DFT results

As measured, Ba2BiNbO6 (double perovskite, R-3) has a smallest direct gap of 3.24 eV (film, UV-vis transmission and reflection) and a band gap of 2.8 eV (film, 300 K, UV-vis-NIR absorption). Ba2BiNbO6 in R-3 was studied in DFT-HSE06, where its calculated lowest direct bandgap equals 3.14 eV and its bandgap calculated with spin–orbit coupling (SOC) equals 2.72 eV.